First-principles data

cubic SrTiO3 (Pm-3m)
functional: PET-OMat-S+D3(BJ) (machine-learned potential)
V/N: 12.0 A^3/atom
observed: volume = 11.85 Å³/atom (diffraction)

trigonal In$_2$GaSbAs$_2$ (P3m1)
functional: PET-MAD-S 1.6+D3(BJ) (machine-learned potential)
V/N: 28.1 A^3/atom

trigonal CdSn$_2$Cl$_6$ (P$\bar{3}$1m)
functional: DFT (PBEsol)
V/N: 27.5 A^3/atom

monoclinic Sb$_4$Te$_3$Se$_3$ (Cm)
functional: DFT-LDA
V/N: 28.3 A^3/atom

GaAlPSb (P2221)
functional: MACE-MPA-0 (machine-learned potential)
V/N: 24.9 A^3/atom

trigonal ZrAsBr (P3m1)
functional: PBE+D3(BJ)
V/N: 25.4 A^3/atom

hexagonal Rb$_2$Mg$_2$Br$_3$I$_3$ (P$\bar{6}$m2)
functional: BLYP+D3
V/N: 37.5 A^3/atom

rhombohedral CdHgTe$_2$ (R3m)
functional: PET-MAD-S 1.6 (machine-learned potential)
V/N: 35.3 A^3/atom

MgYRu (Cmcm)
functional: PET-OMAD-S (machine-learned potential)
remark: doubtful: it relaxed to a cell whose proportions differ from the given one's by over 8%
V/N: 19.4 A^3/atom

tetragonal HgGa$_2$Te$_4$ (I$\bar{4}$2m)
functional: DFT (PBEsol)
V/N: 31.0 A^3/atom

rhombohedral Ga$_4$AlSb$_5$ (R3m)
functional: DFT (PBE)
V/N: 30.1 A^3/atom

cubic RbAsO$_3$ (Pm$\bar{3}$m)
functional: DFT (PBEsol)
V/N: 11.7 A^3/atom

triclinic TiHfTaNbO$_8$ (P$\bar{1}$)
functional: PBEsol+U
remark: doubtful
V/N: 11.8 A^3/atom

SnGe2STe2 (P3m1)
functional: PET-MAD-S 1.6 (machine-learned potential)
V/N: 27.4 A^3/atom

orthorhombic Bi$_2$Se$_3$ (Pnma)
functional: DFT (PBEsol)
V/N: 27.4 A^3/atom
observed: volume = 28.11 Å³/atom (diffraction)

monoclinic WMoSe$_2$Te$_2$ (Cm)
functional: rev-vdW-DF2
V/N: 23.1 A^3/atom